Computed values

According to optB86b-vdW, TiTa2W3 in No. 123 has a formation energy of -0.04 eV atom⁻¹.

According to DFT (PBEsol), TiMnRhSn in F-43m has a formation energy of -0.48 eV atom⁻¹.

According to r2SCAN meta-GGA, HfTiGe2C4 in No. 156 has a formation energy of 0.09 eV atom⁻¹.

According to DFT-LDA, Ba2CaSe3 in No. 164 has a formation energy of -2.04 eV atom⁻¹.

At the SOGGA11 level, Al6P5As in No. 115 shows a formation energy of -0.75 eV atom⁻¹.

According to DFT-LDA, Mg2Sc6O in No. 225 has a formation energy of -0.76 eV atom⁻¹.

At the MS0 level, BaPtS6 in P-1 shows a formation energy of -0.65 eV atom⁻¹.

At the HSE06 hybrid DFT level, NaAg3Cl2I2 in No. 5 (remark: doubtful: it includes the strain energy of another functional's geometry) shows a formation energy of -0.80 eV atom⁻¹.

At the SOGGA level, Mg3Cd in Fm-3m shows a formation energy of -0.04 eV atom⁻¹. When Mg3Cd (P63/mmc) is measured, the formation enthalpy is -22.6 kJ/mol (298 K).

According to r2SCAN meta-GGA, MnPd2Pb in No. 225 has a formation energy of -0.33 eV atom⁻¹.

According to rSCAN, MgZnCd2Te4 in Cm (remark: doubtful: it includes the strain energy of another functional's geometry) has a formation energy of -0.67 eV atom⁻¹.

According to BLYP, Fe4Sn3 in I4/mmm (remark: doubtful: it includes the strain energy of another functional's geometry) has a formation energy of 0.28 eV atom⁻¹.

According to DFT (PBEsol), GaBiO4 in No. 65 has a formation energy of -1.30 eV atom⁻¹.

According to r2SCAN meta-GGA, V6PtMg in No. 200 has a formation energy of -0.06 eV atom⁻¹.

According to rev-vdW-DF2, Sr2NiZnN in No. 123 has a formation energy of -0.46 eV atom⁻¹.

According to PET-OMat-S (machine-learned potential), Li4CuAsBrCl in No. 44 has a formation energy of -0.99 eV atom⁻¹.

According to r2SCAN meta-GGA, RbKZnO2 in I4mm has a formation energy of -1.43 eV atom⁻¹.

At the SG4 level, SrCaPtAu in No. 216 shows a formation energy of -0.62 eV atom⁻¹.

According to r2SCAN meta-GGA, Y3Au2 in Cmmm has a formation energy of -0.72 eV atom⁻¹.

According to TM, Zr3Rh in Pm-3n has a formation energy of -0.30 eV atom⁻¹.

According to r2SCAN meta-GGA, Hf3Ru2Cu in No. 123 has a formation energy of -0.60 eV atom⁻¹.

According to MACE-MPA-0 (machine-learned potential), Ca2YAuO6 in No. 225 has a formation energy of -2.03 eV atom⁻¹.

According to SevenNet-0 (machine-learned potential), BeZn3S4 in P-43m has a formation energy of -0.87 eV atom⁻¹.

At the HSE06 hybrid DFT level, ZrNi5 in No. 65 shows a formation energy of -0.17 eV atom⁻¹. Experiment gives ZrNi5 (F-43m) a formation enthalpy of -209.9 kJ/mol (powder, calorimetry).